DFT results

| crystal | symmetry | system | measured | theory | remark | result |
|---|---|---|---|---|---|---|
| Si7C4Ge3 | R3m | - | - | PET-OMat-S (machine-learned potential) | - | G_VRH 52.73 GPa; Young's modulus (Voigt–Reuss–Hill average) 136.8 GPa; elastic tensor component C11 156.3 GPa; elastic tensor component C12 53.48 GPa; elastic tensor component C13 99.54 GPa; elastic tensor component C33 258.6 GPa |
| Na4SnO4 | P-1 | neutral O vacancy (site 3 of 4), 36-atom cell, from the pure elements | - | PBEsol | - | formation energy E_f 3.17 eV |
| Co2Al | P-3m1 | neutral Co vacancy (next to 8 Co), 36-atom cell, Al-rich | - | PBEsol | - | formation energy E_f 1.34 eV |
| WMo | Cmmm | (010) surface, 9.0 Å film | - | PBE | - | workfunction 4.73 eV |
| AlGaInP3 | P3m1, trigonal | Cd replacing In (Cd_In), 1 of 4 replaced | - | r²SCAN+D3(BJ) | doubtful: the moment doesn't fit the electron count, so bands are partly filled on this k-mesh | calculated width of the largest electronic gap close to EF 1.258 eV; calculated ε(lowest unoccupied) − ε(highest occupied) 0.000 eV |
| ZnCdMg2O4 | P3m1, trigonal | neutral Zn vacancy (V_Zn), cell size N_atoms = 32 | - | PBEsol | - | avg. 1NN radial relaxation around the defect (+ outward, − inward) 0.188 Å; largest displacement magnitude among host-lattice atoms 0.233 Å |
| H4NF | P63mc, hexagonal | - | - | PBE+D3(BJ) | - | calculated width of the largest electronic gap close to EF 6.305 eV; calculated ε(lowest unoccupied) − ε(highest occupied) 6.305 eV |
| Al4ZnMgSe8 | F-43m, cubic | - | - | HSE06 | doubtful: it includes the strain energy of another functional's geometry | mixing enthalpy with respect to Fd-3m ZnAl2Se4 and Fd-3m MgAl2Se4 1.274 meV atom⁻¹ |
| WMoRu6 | P-6m2 | neutral W-on-Ru antisite (site 1 of 2), 24-atom cell, from the pure elements | - | PBEsol | - | formation energy E_f 0.42 eV |
| half-Heusler NbRuSb | F-43m | (110) surface, 4.4 Å film | - | PBE | - | workfunction 4.17 eV |
| PaSb2 | P4/nmm, tetragonal | - | - | PBEsol | - | volume 26.3 Å³ per atom |
| CaF2-type Al2Pt | - | (111) slab, 17.0 Å thick film | - | RPBE | - | density of states within about 0.2 eV of the Fermi energy 0.415 states/eV per atom |
| GeSiN2O | P21, monoclinic | (001) slab, 4.8 Å thick film | - | LDA | - | ionization potential (IP) 6.88 eV |
| Zn2Be2Se3Te | Pmm2, orthorhombic | - | - | PBE+D3(BJ) | doubtful | hole effective mass (harmonic mean over directions) 0.457 m₀ |
| Mo2W2S5Te3 | Cm, monoclinic | - | - | PBE | doubtful | electron effective mass 0.64 m₀ |
| β-Si3N4 | P63/m, hexagonal | O replacing N (O_N) (site 1 of 2), 1 of 16 replaced | undoped Si3N4 (amorphous): band gap = 5.0 eV (approximate value) | WC | - | calculated width of the largest electronic gap close to EF 3.973 eV; calculated ε(lowest unoccupied) − ε(highest occupied) 0.000 eV |
| Al3NPAs | P3m1 | (11-20) surface, 3.7 Å film | - | WC | - | electron affinity 3.74 eV |
| PdCo2 | I4/mmm, tetragonal | (110) slab, 3.7 Å thick film | - | PBE | - | magnetic moment per atom 1.43 μB/atom |
| wurtzite ZnTe | P63mc | (10-10) surface, 11.3 Å film | ZnTe (F-43m): surface energy = 0.56 J/m² ((110) face, fracture energy, fracture experiments) | LDA+U | doubtful: it includes the strain energy of another functional's geometry | surface formation energy 0.38 J m⁻² |
| CuAgIn2Se4 | I-4 | - | - | LDA | - | bulk modulus B0 64 GPa |
| Ag2S | Cmcm | (010) surface, 13.9 Å film | Ag2S (P21/c): electron affinity = 3.66 eV | PBE+D3 | - | electron affinity 4.48 eV |
| VCrO4 | I41md, tetragonal | - | - | PBE | - | magnetic moment per atom 0.50 μB/atom |
| WP2 | Cmc21, orthorhombic | - | volume = 14.64 Å³/atom (diffraction) | PET-OMAD-S (machine-learned potential) | - | volume 14.5 Å³ per atom |
| AgInCuSn | Pmn21 | (100) surface, 6.2 Å film | - | PBEsol | - | surface formation energy 0.79 J m⁻² |